Formula, Space group, Functional, Remark, Theoretical E_gap [eV], experiment
magnesium zinc sulfide (Mg2ZnS3), "Cmc21, #36", HSE06 hybrid DFT, -, 4.19, -
Ag4Au5Ga2, Pbam, r2SCAN meta-GGA, -, 0.00, -
ZnAlON, "Pca21, #29", DD-r²SCANH with spin-orbit coupling, -, 4.68, -
silver indium gallium sulfide (Ag2InGaS4), "I-4, #82", r2SCAN meta-GGA, -, 1.16, -
CuMg2AlS4, I-42m, r2SCAN meta-GGA, -, 2.60, -
Ag3Zn2SbO6, "R-3c, #167", HSE06 hybrid DFT, -, 1.79, -
pyrochlore cadmium pyroantimonate, -, an optimally tuned hybrid with spin-orbit coupling, -, 2.82, -
Cu2ZnGeTeSe3, "Cm, #8", HSE06 hybrid DFT, -, 0.63, -
bismuth gallium oxide (Bi3GaO6), "Cmc21, #36", HSE06 hybrid DFT, -, 3.80, -
scandium tin telluride (Sc2SnTe4), "Pnma, #62", HSE06 hybrid DFT, -, 1.11, -
intermetallic LuNiGa2, "Cmcm, #63", r2SCAN meta-GGA, -, 0.00, -
RbCO2N4, "P-1, #2", G0W0 with spin-orbit coupling, -, 4.75, -
LiMgAlMo3O12, "R-3, #148", HSE06 hybrid DFT, -, 5.50, -
copper hafnium telluride (Cu4HfTe4), "I-42m, #121", HSEsol, -, 2.05, -
intermetallic RhZn6, "C2/c, #15", vdW-DF-cx, -, 0.00, -
silver cadmium indium selenide (AgCdInSe3), "C2221, #20", an optimally tuned hybrid with spin-orbit coupling, -, 1.29, -
indium aluminum phosphide (InAl2P3), "Imm2, #44", r²SCANh, -, 2.31, -
calcium aluminum arsenide (CaAl2As2), "R-3m, #166", HSE06 hybrid DFT, -, 0.74, -
hexagonal zinc telluride, "P63mc, #186", HSEsol, -, 2.26, "ZnTe (P63mc): band gap = 2.3 eV (nanostructure, micro-photoluminescence of single nanowires at room temperature)"
manganese cobalt arsenide (MnCo6As4), "P-6m2, #187", r2SCAN meta-GGA, -, 0.00, -
ZnWO4, P2/c, TASK, -, 3.69, -
YBO2Se, "Cmc21, #36", DD-r²SCANH with spin-orbit coupling, -, 4.20, band gap = 3.45 eV (optical)
Sr2Ta2O7, C2/m, r2SCAN meta-GGA, -, 5.09, Sr2Ta2O7 (Cmcm): band gap = 4.6 eV
barium vanadium oxide (Ba2VO4), "I4/mmm, #139", r2SCAN meta-GGA, -, 0.66, -
ordered Mg0.5Zn0.5S, "Pna21, #33", an optimally tuned hybrid with spin-orbit coupling, -, 5.02, -
Dy2Se3, Pnma, HSE06+D3, 4f levels left out, 0.78, -
europium gadolinium sulfide (EuGd2S4), "I-42d, #122", r2SCAN meta-GGA, -, 0.31, -
SrSm2O4, Fd-3m, DD-RSH-CAM, 4f levels left out, 6.58, -
cotunnite hafnium dioxide, "Pnma, #62", DD-RSH-CAM with spin-orbit coupling, -, 5.60, HfO2 (phase not stated): band gap = 5.65 eV (300 K)
Gd3AsS2, P-3m1, HSE06 hybrid DFT, -, 0.00, -
neodymium molybdenum telluride (NdMo6Te8), "R-3, #148", r²SCAN+rVV10, 4f levels left out, 0.00, -
Ca9Ge3O2, "P-3m1, #164", r2SCAN meta-GGA, -, 0.45, -